{"compound": "Fe-Rh compound Fe4Rh", "space_group": "#87", "method": "r²SCAN", "largest atomic moment [μB]": 2.96, "magnetisation [T]": 2.29, "size of the spin polarisation at Fermi level [%]": 40, "lead of parallel spins over the best other order [meV per magnetic atom]": 120, "experiment": "Fe0.8Rh0.2 (alloy): saturation moment per atom = 2.42 μB"}
{"compound": "Fe2(NH3)2Se3", "space_group": "R32", "method": "r²SCAN", "largest atomic moment [μB]": 3.38, "magnetisation [T]": 0.00, "lead of parallel spins over the best other order [meV per magnetic atom]": -478}
{"compound": "Mo2OHCl5", "space_group": "#6", "method": "r2SCAN+rVV10", "largest atomic moment [μB]": 1.13, "magnetisation [T]": 0.25}
{"compound": "NaCdMoF6", "space_group": "P312", "method": "r2SCAN+U", "remark": "the magnetic order is undecided", "largest atomic moment [μB]": 1.77, "magnetisation [T]": 0.00, "lead of parallel spins over the best other order [meV per magnetic atom]": 0.0}
{"compound": "LiRa2OsO6 (lithium radium osmium oxide)", "space_group": "#225", "method": "r²SCAN", "largest atomic moment [μB]": 0.45, "magnetisation [T]": 0.08, "size of the spin polarisation at Fermi level [%]": 92, "lead of parallel spins over the best other order [meV per magnetic atom]": 17}
{"compound": "Fe2N", "space_group": "P-1", "method": "r²SCAN", "largest atomic moment [μB]": 2.90, "magnetisation [T]": 1.19, "size of the spin polarisation at Fermi level [%]": 33, "lead of parallel spins over the best other order [meV per magnetic atom]": -46, "experiment": "Fe2N (Pbcn): ordered moment = 0.06 μB (for Fe, average moment per Fe); Fe2N (ζ, Pbcn): saturation moment per atom = 0.033 μB (0 K)"}
{"compound": "NiO2H", "space_group": "#166", "method": "r²SCAN", "largest atomic moment [μB]": 1.33, "magnetisation [T]": 0.35, "size of the spin polarisation at Fermi level [%]": 100, "lead of parallel spins over the best other order [meV per magnetic atom]": 9}
{"compound": "Tl3CoCl5 (thallium cobalt chloride)", "space_group": "#17", "method": "r2SCAN+U", "largest atomic moment [μB]": 2.58, "magnetisation [T]": 0.00, "lead of parallel spins over the best other order [meV per magnetic atom]": -12}
{"compound": "AgMnSe2O6", "space_group": "#2", "method": "r²SCAN", "largest atomic moment [μB]": 3.30, "magnetisation [T]": 0.00, "lead of parallel spins over the best other order [meV per magnetic atom]": -10}
{"compound": "tetragonal VPbO3", "method": "r2SCAN+rVV10", "largest atomic moment [μB]": 0.69, "magnetisation [T]": 0.00, "lead of parallel spins over the best other order [meV per magnetic atom]": -23}
{"compound": "Rb2Mn2Pd3Br12", "space_group": "P21/m", "method": "r2SCAN+U+rVV10", "largest atomic moment [μB]": 4.52, "magnetisation [T]": 0.00, "lead of parallel spins over the best other order [meV per magnetic atom]": -10}
{"compound": "Zr-Tc-Fe compound Zr2TcFe", "space_group": "#225", "method": "r²SCAN", "remark": "the magnetic order is undecided", "largest atomic moment [μB]": 2.14, "magnetisation [T]": 0.00, "size of the spin polarisation at Fermi level [%]": 0.0, "lead of parallel spins over the best other order [meV per magnetic atom]": -3}
{"compound": "Mn2LiTeO6", "space_group": "#34", "method": "r²SCAN", "largest atomic moment [μB]": 3.98, "magnetisation [T]": 0.00, "lead of parallel spins over the best other order [meV per magnetic atom]": -7}
{"compound": "Ba2AuP2O8", "space_group": "#12", "method": "r²SCAN", "largest atomic moment [μB]": 0.48, "magnetisation [T]": 0.00, "lead of parallel spins over the best other order [meV per magnetic atom]": -44}
{"compound": "GdCu2Br5 (gadolinium copper bromide)", "space_group": "#87", "method": "r2SCAN+rVV10", "largest atomic moment [μB]": 6.96, "magnetisation [T]": 0.00, "lead of parallel spins over the best other order [meV per magnetic atom]": -1}
{"compound": "Mn-Pt-Be compound MnPtBe2", "space_group": "#225", "method": "GGA-PBE", "largest atomic moment [μB]": 2.95, "magnetisation [T]": 0.82, "size of the spin polarisation at Fermi level [%]": 27, "lead of parallel spins over the best other order [meV per magnetic atom]": 61}
{"compound": "GdPt2BeSi", "space_group": "I4mm", "method": "GGA-PBE", "largest atomic moment [μB]": 7.01, "magnetisation [T]": 0.00, "size of the spin polarisation at Fermi level [%]": 0.0, "lead of parallel spins over the best other order [meV per magnetic atom]": -24}
{"compound": "K2Mn5Cl12 (potassium manganese chloride)", "space_group": "#12", "method": "r2SCAN+U+rVV10", "remark": "the magnetic order is undecided", "largest atomic moment [μB]": 4.49, "magnetisation [T]": 0.00, "lead of parallel spins over the best other order [meV per magnetic atom]": 0.0}
{"compound": "Mn-Fe-Ni compound MnFeNi2", "space_group": "#123", "method": "r²SCAN", "largest atomic moment [μB]": 3.61, "magnetisation [T]": 2.04, "size of the spin polarisation at Fermi level [%]": 51, "lead of parallel spins over the best other order [meV per magnetic atom]": 71}
{"compound": "Ba3VO5 (barium vanadium oxide)", "space_group": "#140", "method": "GGA-PBE", "largest atomic moment [μB]": 0.65, "magnetisation [T]": 0.07, "size of the spin polarisation at Fermi level [%]": 100, "lead of parallel spins over the best other order [meV per magnetic atom]": 5}
{"compound": "Cd2CoFeO6 (cadmium cobalt iron oxide)", "space_group": "#14", "method": "r2SCAN+U", "largest atomic moment [μB]": 3.11, "magnetisation [T]": 0.78, "lead of parallel spins over the best other order [meV per magnetic atom]": 8}
{"compound": "Sr3CrO5 (strontium chromium oxide)", "space_group": "#108", "method": "r2SCAN+U", "remark": "the magnetic order is undecided", "largest atomic moment [μB]": 1.48, "magnetisation [T]": 0.00, "lead of parallel spins over the best other order [meV per magnetic atom]": 0.0}
{"compound": "vacancy-ordered double perovskite WCs2Cl6", "space_group": "#225", "method": "r2SCAN+U+rVV10", "largest atomic moment [μB]": 1.27, "magnetisation [T]": 0.00, "lead of parallel spins over the best other order [meV per magnetic atom]": -1}
{"compound": "rhombohedral FeLaO3", "method": "r2SCAN+U+rVV10", "largest atomic moment [μB]": 3.91, "magnetisation [T]": 0.00, "lead of parallel spins over the best other order [meV per magnetic atom]": -259, "experiment": "FeLaO3 (Pnma): ordered moment = 4.4 μB (for Fe, 110 K, neutron powder diffraction), saturation magnetisation = 0.008294 T (weak ferromagnetism of canted antiferromagnet)"}